Simulation summary

PET-OMAD-S (machine-learned potential) gives SrCaMgAsBi (Cmc2_1) a volume of 29.6 Å^3/atom. GGA-PBEsol gives Al6NP2As3 (P3m1) a volume of 19.8 Å^3/atom. rSCAN gives CaSr3S4 (P4/mmm) a volume of 26.5 Å^3/atom. HSEsol predicts that the Mg-Hf-Zr-Zn compound MgHf3ZrZn (I4/mmm) has a volume of 20.9 Å^3/atom. GGA-PBEsol predicts that tricalcium diarsenide (Ca3As2) (P-3m1) has a volume of 27.1 Å^3/atom. GGA-PBEsol gives YVOSe2 (C2/m) (P = 5 GPa) a volume of 16.4 Å^3/atom. r²SCAN gives marcasite FeS2 (Pnnm) a volume of 13.5 Å^3/atom. In experiments on it, the volume is 13.61 Å³/atom (diffraction). HSE predicts that Zr2Au3 (P4/nmm) has a volume of 19.1 Å^3/atom.